r²SCAN predicts that ZnSi2PN5 (P21) has a bulk modulus B0 of 162 GPa.
r2SCAN+rVV10 gives MgCd2As2 (P42/nmc) a bulk modulus B0 of 57 GPa.
r2SCAN+U gives β-CrO(OH) (Pmn21) a bulk modulus B0 of 182 GPa. Experiment gives it a bulk modulus of 191 GPa (300 K, synchrotron X-ray diffraction to 6.2 GPa).
PBEsol gives VReOs6 (P-6m2) a bulk modulus B0 of 399 GPa.